Calculated properties

Within r2SCAN+SOC, Ba<sub>2</sub>Cu<sub>2</sub>In (Immm) (fixed Ba<sub>2</sub>Ag<sub>2</sub>In cell) is found to have a theoretical electronic band gap of 0.0 eV.
FeOSc<sub>3</sub> (Pm-3m) (-1.5% (111) biaxial strain, out-of-plane dimension fixed) was studied in r2SCAN+rVV10, where its net magnetization equals 0.2 μB/atom.
Within AM05, Ti6Fe4ZnIn (I4/mmm) is found to have an average volume per atom of 14 Å3/atom.
CdZn3Se3Te (R3m) was studied in PBEsol (remark: doubtful), where its ε<sub>∞</sub> (isotropic average) equals 8.162 and its directionally averaged long-wavelength refractive index equals 2.857.
B<sub>6</sub>Nb<sub>2</sub>W (R-3m) was studied in PBEsol, where its elastic modulus C<sub>33</sub> equals 422.7 GPa, its elastic modulus C<sub>44</sub> equals 206.7 GPa, its VRH Poisson's ratio equals 0.245, its speed of sound (longitudinal, polycrystalline) equals 7.974 km s⁻¹, its transverse acoustic velocity v<sub>T</sub> in polycrystalline form equals 4.636 km s⁻¹ and its θ<sub>D</sub> from elastic constants equals 737.8 K.
Within MS2, C<sub>4</sub>PtSi<sub>4</sub>Sn (P3m1) (+0.5% biaxial strain parallel to (11-20)) is found to have a density of electronic states g(E) within roughly 0.2 eV on either side of the Fermi level of 0.153 states/eV per atom.
CHf<sub>2</sub>N<sub>3</sub>Zr<sub>2</sub> (Pmmm) was studied in PET-MAD-S 1.6 (machine-learned potential), where its K<sub>0</sub> equals 214 GPa.
BaY (P-3m1) was studied in r2SCAN (remark: doubtful), where its Fermi velocity averaged over the Fermi surface equals 1.973 10⁵ m/s and its c-axis resistivity–mean free path product equals 39.34 10⁻¹⁶ Ω m².
In2Al3N3P2 (R3m) (on the lattice of Ga2Al3N3P2) was studied in r2SCAN (remark: without LO-TO splitting), where its top zone-centre optical mode equals 815 cm^-1.
AgAl<sub>3</sub>Sc<sub>4</sub> (I4/mmm) was studied in r2SCAN+D3(BJ)-ATM, where its formation enthalpy equals -0.4 eV atom⁻¹.
Ag<sub>2</sub>Bi<sub>2</sub>K<sub>3</sub>Rb (Pm) was studied in r2SCAN, where its static relative permittivity equals 12.
CdIn<sub>5</sub> (P4/mmm) was studied in HSE06 (remark: without LO-TO splitting), where its top zone-centre optical mode equals 110 cm^-1.
Nb<sub>7</sub>Ta<sub>2</sub> (C2/m) (-1% biaxial strain parallel to (100)) was studied in HSE12s, where its theoretical electronic band gap equals 0.0 eV.
Mg<sub>2</sub>N<sub>2</sub>Sr (P-3m1) was studied in PET-OMat-S+D3(BJ) (machine-learned potential), where its average volume per atom equals 14 Å3/atom.
HgZn2SSe2 (P3m1) was studied in PBEsol+D3, where its G<sub>VRH</sub> equals 17.08 GPa, its aggregate Young's modulus Y (VRH) equals 47.21 GPa, its elastic modulus C<sub>11</sub> equals 90.68 GPa, its elastic modulus C<sub>12</sub> equals 52.28 GPa, its elastic modulus C<sub>13</sub> equals 49.00 GPa and its elastic modulus C<sub>33</sub> equals 120.2 GPa.
GaLaNi<sub>2</sub> (P6<sub>3</sub>/mmc) was studied in PET-OMat-S (machine-learned potential), where its formation enthalpy equals -0.5 eV atom⁻¹.
BiGe<sub>2</sub>SbSe<sub>6</sub> (R3) was studied in HSE12s (remark: doubtful: it includes the strain energy of another functional's geometry), where its energy of mixing ΔE<sub>mix</sub> (reference states: GeBiSe<sub>3</sub> and GeSbSe<sub>3</sub>, both in space group R-3) equals 0.136 meV atom⁻¹.
Ba<sub>4</sub>CuZn (P4/mmm) was studied in r2SCAN+SOC, where its formation enthalpy equals 0.0 eV atom⁻¹.
STi (P-62m) was studied in r2SCAN, where its density of electronic states g(E) within roughly 0.2 eV on either side of the Fermi level equals 0.586 states/eV per atom.
Te (R-3) (under an applied pressure of 0.5 GPa) was studied in PBEsol, where its frequency of the lowest Γ-point optical mode (negative values denote imaginary frequencies) equals 67.17 cm^-1.
Within HSE06, Sr2TiSnO6 (I4/m) is found to have a theoretical electronic band gap of 4.7 eV.
Within mBEEF, Li<sub>2</sub>O<sub>4</sub>Rb<sub>2</sub>Th (C2/m) is found to have a m<sub>e</sub>* of 0.58 m₀.
Within PBEsol, Au<sub>2</sub>CuMo (P4/mmm) is found to have an elastic modulus C<sub>33</sub> of 234.8 GPa, an elastic modulus C<sub>44</sub> of 99.57 GPa, a VRH Poisson's ratio of 0.362, a speed of sound (longitudinal, polycrystalline) of 4.320 km s⁻¹, a transverse acoustic velocity v<sub>T</sub> in polycrystalline form of 2.009 km s⁻¹ and a θ<sub>D</sub> from elastic constants of 272.9 K.
Bi<sub>2</sub>Se<sub>3</sub> (P-3m1) was studied in rev-vdW-DF2, where its average volume per atom equals 30 Å3/atom. Measurements on Bi2Se3 (R-3m) find a volume of 28.38 Å³/atom (diffraction).